Simulation summary

O4 Si1 Ti1 [P21] by rSCAN (remark: doubtful: it includes the strain energy of another functional's geometry) -> enthalpy of formation -3.12 eV/atom
ZrHfCN [I-4m2] by TPSS -> electronic DOS in a window of about ±0.4 eV centered on the Fermi energy 0.222 states/eV per atom
Co1 Fe3 (1 0 0) surface [Pmma], 4.0 Å thick film by PBEsol -> mean nearest-neighbor separation 2.349 Å, distance between the top and bottom atomic planes of the slab 2.015 Å, closest atom–atom distance 2.327 Å
As2 In3 P1 (11-20) surface [P3m1], 8.5 Å thick film by PBE+D3(BJ) -> VBM depth below vacuum 4.91 eV
FeB-type MnB (0 0 1) surface [Pnma], 8.1 Å thick film by r2SCAN -> net spin moment 1.14 Bohr magnetons per atom
Ag2 Cu1 Sn1 [Pmm2], Au atom occupying a Cu lattice site, 12.5% Au substitution by r2SCAN -> electronic DOS in a window of about ±0.4 eV centered on the Fermi energy 0.255 states/eV per atom
N1 Tb1 [Fm-3m] by PET-OMat-S (machine-learned potential) -> volume 15.1 Å³/atom [measured: volume 15.01 Å³/atom (diffraction)]
Mo3 N4 Ta1 [P-6m2], Ti atom occupying a Ta lattice site, substitution level 1/4 by PBEsol -> electronic DOS in a window of about ±0.4 eV centered on the Fermi energy 0.343 states/eV per atom
Ag1 S3 Ti3 (0001) surface [P63/mmc], 8.9 Å thick film by LDA -> surface formation energy 0.94 J/m2
Ge1 Si1 W1 (1 0 0) surface [I4mm], 6.5 Å thick film by PBE -> electronic DOS in a window of about ±0.2 eV centered on the Fermi energy 0.756 states/eV per atom
rock-salt VC [Fm-3m], S substituting for C, 1 in 16 by WC -> electronic DOS in a window of about ±0.4 eV centered on the Fermi energy 0.494 states/eV per atom
Bi1 Sb1 Se1 Te2 [R3m] by PET-MAD-S 1.6+D3(BJ) (machine-learned potential) -> Hill shear modulus 19.45 GPa, Hill-averaged Young's modulus 48.62 GPa, elastic stiffness c11 68.05 GPa, elastic stiffness c12 20.17 GPa, elastic stiffness c13 19.87 GPa, elastic stiffness c33 42.63 GPa